Computed values

compound, space group, case, experiment, functional, remark, result
C6H8Te4, P1, pressurized to 4 GPa, -, rev-vdW-DF2, -, m_e* 0.74 m_0
barium squarate (BaC4O4), I4_1/amd, -, BaC4O4 (I4/mcm): volume 13.94 Å³/atom (diffraction), DFT (r2SCAN), -, cell volume per atom 17.1 Å³ per atom
LaPdInGa2, Imm2, +3% biaxial strain in the (100) plane, -, DFT (r2SCAN), -, density of states within about 0.2 eV of the Fermi energy 0.497 states/eV per atom; strain energy E_s 16.53 meV/atom; mean in-plane stress (negative in compression) 3.843 GPa
Ca2HgO3, Immm, -, -, BLYP, doubtful, average electronic part of the relative permittivity 6.256; n_∞ (orientational average) 2.501
W4SeTe7, P3m1, -, -, vdW-DF2, -, cell volume per atom 29.3 Å³ per atom
MgScIn6, P4/mmm, -, -, DFT (r2SCAN), -, mass per unit volume 6.716 g/cm³; average nearest-neighbor distance ⟨d_NN⟩ 3.208 Å; lattice parameter along the a axis 6.438 Å; c lattice constant 4.523 Å; mean distance d_avg of the 12 nearest atoms from the In site 3.212 Å
WMn2B4, Immm, +4.5% equibiaxial strain in (010), -, DFT-PBEsol, -, calculated E_g 0.00 eV
rock-salt zinc oxide, -, uniaxial strain ∥ [001]: -0.75%, "unstrained ZnO (P63mc): volume 11.90 Å³/atom (293 K, diffraction)", LDA+U, -, cell volume per atom 8.8 Å³ per atom
RbAgBr3, I4/m, -, -, hybrid DFT (HSE06), -, density of states within about 0.2 eV of the Fermi energy 0.186 states/eV per atom
SrTiO3, R-3c, -, "SrTiO3 (cubic perovskite): smallest direct gap 3.75 eV (298 K, Gamma-Gamma)", hybrid DFT (HSE06), -, calculated minimum direct band gap 3.400 eV
Co9AgSn2, P-3m1, -, -, hybrid DFT (HSE06), -, magnetization M 1.37 μ_B/atom
RbPbRhF6, F-43m, in the RbBaRhF6 lattice, -, GW (G0W0 from r2SCAN), -, calculated E_g 3.85 eV
Nb3Ni4, I4/mmm, -0.75% equibiaxial strain in (110), -, SOGGA, -, calculated E_g 0.00 eV
HfMn2Cu3, P4/mmm, -, -, DFT (r2SCAN), -, density of states within about 0.4 eV of the Fermi energy 0.678 states/eV per atom; spin polarisation near the Fermi level 7.36 %; maximum spin magnetic moment on a single atom 4.091 μB
Sc4In3N7, I4/mmm, +0.5% equibiaxial strain in (001), -, DFT-PBEsol, -, cell volume per atom 11.9 Å³ per atom
ZrPt7, Fm-3m, uniaxial strain ∥ [111]: +3%, -, DFT (r2SCAN), -, density of states within about 0.2 eV of the Fermi energy 0.938 states/eV per atom; strain energy E_s 10.19 meV/atom; applied uniaxial stress (σ > 0 for tension) 6.837 GPa
Ru4CoIr7, C2, "-3.6% strain along the [010] axis, no transverse cell relaxation", -, hybrid DFT (HSE06), -, density of states within about 0.4 eV of the Fermi energy 0.671 states/eV per atom; strain energy E_s 45.85 meV/atom; applied uniaxial stress (σ > 0 for tension) -32.12 GPa
Ga8Te5Se3, Pm, "Pm configuration, 36% heteroatomic pairs", -, r2SCAN+D3(BJ), -, heat of formation -0.49 eV per atom
LiScZr2O6, R3, -, -, G0W0+BSE, -, E_B of the lowest-lying direct exciton 0.805 eV; energy of the lowest optically active exciton 5.662 eV; n at 589 nm including e–h interaction 2.151
Re3Fe7Ni2Pd2, P4mm, in the Mn3Fe7Ni2Pd2 lattice, -, hybrid DFT (HSE06), -, calculated E_g 0.00 eV
NbPt3, Pmmn, -0.5% biaxial strain in the (100) plane, -, DFT (r2SCAN), -, density of states within about 0.2 eV of the Fermi energy 0.560 states/eV per atom; strain energy E_s 1.231 meV/atom; mean in-plane stress (negative in compression) -2.454 GPa
CO2, P42/mnm, at 4 GPa, "CO2 (solid, Pa-3) at ambient pressure: density 1.54 g/cm³ (194.7 K, initial density of shock-experiment sample)", HSE06+D3, -, lattice parameter along the a axis 3.975 Å; c lattice constant 4.487 Å; mass per unit volume 2.062 g/cm³; average nearest-neighbor distance ⟨d_NN⟩ 1.160 Å
Rb2ZnSnTe4, I-42m, in the Rb2CdSnTe4 lattice, -, DFT (LDA), -, calculated E_g 0.55 eV
RuCo3Ni3, R3m, -, -, DFT (r2SCAN), -, calculated E_g 0.00 eV
tetragonal bilayer strontium ruthenate, -, -2% equibiaxial strain in (110), -, HISS, -, calculated E_g 0.00 eV
C14H14NiO16, P-1, -, -, rVV10, -, heat of formation -0.80 eV per atom
Hf2BiAs, R-3m, -, -, SCAN+rVV10, -, cell volume per atom 21.9 Å³ per atom
LaPd5, F-43m, -, -, hybrid DFT (HSE06), -, bulk modulus 126 GPa
KInMo2O8, P-3m1, in the RbInMo2O8 lattice, -, hybrid DFT (HSE06), -, calculated minimum direct band gap 5.783 eV
SbAs3Se6, P21/m, -, -, MN15, -, calculated minimum direct band gap 2.487 eV
C4Br2F6Te, C2/c, pressurized to 3 GPa, -, CAM-B3LYP+SOC, -, calculated E_g 6.12 eV
MgCrRh2, P4/mmm, -, -, hybrid DFT (HSE06), -, softest optical mode frequency at q = 0 (negative if unstable) 148.1 cm⁻¹